Simulation summary

Rb2KAu3As2 [R-3m], at 2 GPa / CHGNet 0.3.0 (machine-learned potential) / volume per atom 28 A^3/atom
CaICl [C2/m] / LDA / volume per atom 32 A^3/atom
NdInOSe2 [P4/nmm] / BEEF-vdW / volume per atom 23 A^3/atom
Ir4S3OCl4 [P3m1] / r2SCAN+D3(BJ) / volume per atom 19 A^3/atom
NbRuNiAl [F-43m] / HSE06 / volume per atom 14 A^3/atom
SrLaAu2Ga2 [P-3m1] / r²SCAN / volume per atom 25 A^3/atom
Cd3HgTe4 [Pmm2] / r2SCAN+rVV10 / volume per atom 35 A^3/atom
NbW2Mo9 [Immm], -1.5% biaxial strain in the (010) plane / HISS / volume per atom 15 A^3/atom
Zr3TiS8 [R-3m] / rVV10 / volume per atom 23 A^3/atom
L12 TaRh3, -1.2% uniaxial strain along [001] / GGA-PBEsol / volume per atom 14 A^3/atom [measured: unstrained TaRh3 (Pm-3m): volume 14.38 Å³/atom (diffraction)]
CaAuCuSi2 [I-4m2] / LDA / volume per atom 17 A^3/atom
CuFeSb [P4/nmm] / r²SCAN / volume per atom 16 A^3/atom